MoAg₂I₄O₁₄ (space group C2/c, no. 15) by revPBE+D3 -> volume 14.9 A^3/atom; vs experiment: volume 14.80 Å³/atom (293 K, diffraction)
Heusler AlTiCo₂ (space group Fm-3m, no. 225) by revPBE -> volume 12.6 A^3/atom
farringtonite (Mg₃P₂O₈) by vdW-DF-cx -> volume 12.4 A^3/atom; vs experiment: volume 10.99 Å³/atom (diffraction)
chalcopyrite AgInSe2 (space group I-42d) by LDA -> volume 26.4 A^3/atom; vs experiment: volume 27.27 Å³/atom (diffraction)
spinel Cr₂CdO₄ (space group Fd-3m, no. 227) by BLYP -> volume 12.0 A^3/atom; vs experiment: volume 11.34 Å³/atom (diffraction)
ZrTe3O8 (space group Ia-3) by PBE -> volume 16.3 A^3/atom; vs experiment: volume 15.06 Å³/atom (293 K, diffraction)
MoCdTeO₆ (space group P-42₁m, no. 113) by r2SCAN0 -> volume 14.0 A^3/atom; vs experiment: volume 14.07 Å³/atom (293 K, diffraction)
NiSc (space group Pm-3m, no. 221) by PBE+D3 -> volume 15.2 A^3/atom; vs experiment: volume 15.94 Å³/atom (diffraction)